First-principles data

Within PET-OMat-S (machine-learned potential), Al3PAs2 (space group C2221) is found to have a bulk modulus K of 72 GPa. Within DFT-PBEsol, MgCdSSe (space group Pmm2) is found to have a static k value of 8.4. NiCo2V3Si3 (space group P3m1) was studied in DFT (LDA), where its calculated band gap Eg equals 0.00 eV. Measurements on unstrained Au3RbSe2 (P-3m1) find a volume of 28.17 Å³/atom (diffraction). Au3RbSe2 (space group P-3m1) ((0001) plane strained biaxially by +1.2%) was studied in PET-OMat-S (machine-learned potential), where its cell volume per atom equals 32.5 Å³/atom. Within DFT-PBEsol, CuTlI3 (space group P63/mmc) is found to have a cell volume per atom of 31.6 Å³/atom. AlB5N6 (space group Amm2) was studied in r²SCAN+rVV10, where its calculated band gap Eg equals 2.83 eV. Within PBE+D3(BJ), Hf4SSe5Te2 (space group P3m1) is found to have a cell volume per atom of 24.9 Å³/atom. NiS (space group Fm-3m) was studied in DFT-r2SCAN, where its DOS near EF (about ±0.2 eV) equals 0.625 states/eV per atom, its average electron speed at the Fermi level equals 7.131 10⁵ m/s and its relative energy E_rel (reference: P-3m1 structure) equals 35.52 meV per atom. As measured, Co (Fm-3m) has a density of 8.8 g/cm³ (fcc, 298 K). Within DFT-PBEsol, fcc cobalt metal (remark: doubtful) is found to have a mass per unit volume of 9.416 g/cm^3. Within SevenNet-0 (machine-learned potential), HfTi3NbN5 (space group R3m) (+0.5% biaxial strain in the (0001) plane) is found to have a cell volume per atom of 10.4 Å³/atom. As measured, unstrained Cd4KP3 (R-3m) has a volume of 24.20 Å³/atom (200 K, diffraction). Cd4KP3 (space group R-3m) ((0001) plane strained biaxially by +3%) was studied in DFT-PBEsol, where its cell volume per atom equals 24.5 Å³/atom. Ga2YLaO6 (space group P4/mmm) (P = 3 GPa) was studied in DFT (LDA), where its cell volume per atom equals 10.9 Å³/atom. Within DFT-PBE, chalcopyrite silver aluminum ditelluride is found to have a frequency of the lowest Γ-point optical mode (negative values denote imaginary frequencies) of 31.31 cm-1. Li2ClI (space group Amm2) (cell parameters taken from In2ClI) was studied in DFT (LDA) (remark: doubtful), where its direction-averaged hole mass mh (harmonic mean) equals 1.103 m_e. Within PET-MAD-S 1.6 (machine-learned potential), Al5InP6 (space group Pmm2) is found to have a frequency of the lowest Γ-point optical mode (negative values denote imaginary frequencies) of 68.93 cm-1. Within DFT (LDA), GeBiSb3Se7 (space group P3m1) is found to have a heat of formation of -0.28 eV/atom.